Simulation summary

vdW-DF2 predicts that GeLi2O3 (Cmc2_1) has a ΔE_f of -2.18 eV atom⁻¹.

PBE+D3 gives chalcopyrite InLiTe2 a ΔE_f of -0.58 eV atom⁻¹.

rev-vdW-DF2 gives NaV2O4 (C2/c) a ΔE_f of -2.39 eV atom⁻¹.

PBE0 predicts that cubic B6Si has a ΔE_f of 0.51 eV atom⁻¹. As measured, B6Si (phase not stated) has a formation enthalpy of -117 kJ/mol.

RPBE predicts that Ga3Rh (P4_2/mnm) has a ΔE_f of -0.42 eV atom⁻¹. Measurements on Ga3Rh (P42/mnm) find a formation enthalpy of -179 kJ/mol (by direct synthesis calorimetry).

GGA-PBE predicts that ilmenite-type BiNaO3 has a ΔE_f of -1.15 eV atom⁻¹.

r²SCANh predicts that Ba2CuO6Te (C2/m) has a ΔE_f of -2.02 eV atom⁻¹.

r²SCAN+D3 predicts that Be2C (Fm-3m) has a ΔE_f of -0.30 eV atom⁻¹. When Be2C (Fm-3m) is measured, the formation enthalpy is -117.2 kJ/mol (298 K).

r²SCAN gives α-KHF2 (I4/mcm) a ΔE_f of -2.42 eV atom⁻¹. Experimentally, it has a formation enthalpy of -920 kJ/mol (298 K).

revPBE+D3 predicts that CO3Rb2 (P2_1/c) has a ΔE_f of -1.77 eV atom⁻¹. As measured, it has a formation enthalpy of -269.6 kcal/mol (298 K).

HSE06+D3 predicts that TlAgSe2 (P-31m) has a ΔE_f of 0.18 eV atom⁻¹.

r²SCAN+D3 gives CsHO (Cmc2_1) a ΔE_f of -1.45 eV atom⁻¹. Experimentally, CsHO (Cmcm) has a formation enthalpy of -416.2 kJ/mol (298.15 K).